Calculations on CdSnAs2 (11-20) in R-3m, No. 166 (film 6.0 angstroms in thickness) with DFT (PBEsol) yield a work function of 4.5 eV. Calculations on TiMoSi2 (100) in Pmn2_1, No. 31 (film 3.9 angstroms in thickness) with WC yield a work function of 4.3 eV. With optB88-vdW, we obtain for IrNiSi2 (100) in Pmn2_1, No. 31 (film 12.2 angstroms in thickness) a work function of 5.1 eV. With DFT-LDA, we obtain for AuSn2 (100) in Pbca, No. 61 (film 3.5 angstroms in thickness) a work function of 4.5 eV. With DFT (PBEsol), we obtain for LiPt (11-20) in P-6m2, No. 187 (film 8.3 angstroms in thickness) a work function of 3.9 eV. With hybrid DFT (HSE06), we obtain for Pb3S2Se (11-20) in P-3m1, No. 164 (film 6.3 angstroms in thickness) (remark: doubtful) a work function of 4.4 eV. Calculations on fluorite-type NiSi2 (111) (film 6.2 angstroms in thickness) with DFT (PBEsol) yield a work function of 4.5 eV. When NiSi2 (Fm-3m) is measured, the work function is 5.03 eV. Calculations on C54 TiSi2 (010) in Fddd, No. 70 (film 6.1 angstroms in thickness) with DFT (PBEsol) yield a work function of 4.7 eV. Experiment gives TiSi2 (Fddd) a work function of 4.53 eV (photoemission in ultrahigh vacuum). Calculations on LaRu2P2 (101) in I4/mmm, No. 139 (film 3.8 angstroms in thickness) with DFT (PBEsol) yield a work function of 4.5 eV. Calculations on CoAl2 (001) in P2/m, No. 10 (film 19.0 angstroms in thickness) with DFT-LDA yield a work function of 4.6 eV. Calculations on the (110) surface of VNiSi in F-43m (3.8 Å film) with DFT (PBEsol) yield a work function of 4.5 eV. Calculations on ordered W0.5Mo0.5C (11-20) in P-6m2, No. 187 (film 7.2 angstroms in thickness) with BLYP yield a work function of 3.9 eV. With DFT-LDA, we obtain for the (11-20) surface of AlCu in P-6m2 (5.6 Å film) a work function of 4.1 eV. Calculations on HfTa2C3 (110) in I4/mmm, No. 139 (film 6.7 angstroms in thickness) with DFT (PBE) yield a work function of 3.3 eV. Calculations on the (11-20) surface of HfTiTaN3 in P3m1 (7.7 Å film) with DFT-LDA yield a work function of 3.9 eV. Calculations on the (001) surface of gamma-TiCu in P4/nmm (5.9 Å film) with DFT (PBEsol) yield a work function of 4.2 eV. With WC, we obtain for a (001) surface slab of Hg (thickness ≈ 8 Å, Zn substituted for the outermost Hg) a work function of 4.2 eV. Calculations on HfNbO4 (100) in I-4m2, No. 119 (film 4.0 angstroms in thickness) with DFT (PBEsol) yield a work function of 3.5 eV. Calculations on rock-salt InN (110) (film 6.6 angstroms in thickness) with DFT (PBE) yield a work function of 4.3 eV. Calculations on hexagonal MoP (11-20) (film 9.7 angstroms in thickness) with DFT (PBE) yield a work function of 4.6 eV. Calculations on L11 NiCu (10-10) (film 4.2 angstroms in thickness) with DFT (PBEsol) yield a work function of 4.9 eV. With DFT (PBE), we obtain for a Bi substitutional on Sn in a sheet of SnSe2 (25% Bi doping) a work function of 5.6 eV. With DFT-LDA, we obtain for NaFeAs (100) in P4/nmm, No. 129 (film 9.7 angstroms in thickness) (remark: doubtful) a work function of 3.4 eV. Experiment gives NaFeAs (P4/nmm) a work function of 2.45 eV (on the (001) face, by laser photoemission, on a cleaved crystal). Calculations on the (100) surface of ε-Ti2N in P42/mnm (5.0 Å film) with DFT (PBEsol) yield a work function of 2.6 eV. Calculations on the (11-20) surface of PtPdSi4 in R-3m (6.5 Å film) with DFT (PBE) yield a work function of 4.7 eV. With DFT (r2SCAN), we obtain for GdPd2P2 (100) in I4/mmm, No. 139 (film 6.2 angstroms in thickness) a work function of 4.2 eV. Calculations on the (001) surface of RuRh in C2/m (9.2 Å film) with DFT (PBE) yield a work function of 4.6 eV. Calculations on TiGeSi (001) in C2/c, No. 15 (film 6.5 angstroms in thickness) with DFT-LDA yield a work function of 4.2 eV. With DFT (PBEsol), we obtain for ScVNO (11-20) in R3m, No. 160 (film 7.5 angstroms in thickness) (remark: doubtful) a work function of 3.0 eV. Calculations on RhCuAl4 (100) in I422, No. 97 (film 12.0 angstroms in thickness) with DFT (PBEsol) yield a work function of 4.3 eV. Calculations on LiBi (110) in P4/mmm, No. 123 (film 7.1 angstroms in thickness) with DFT (PBE) yield a work function of 4.2 eV. Calculations on Fe3CoPdNi (010) in Cm, No. 8 (film 7.2 angstroms in thickness) with DFT (PBEsol) yield a work function of 4.7 eV.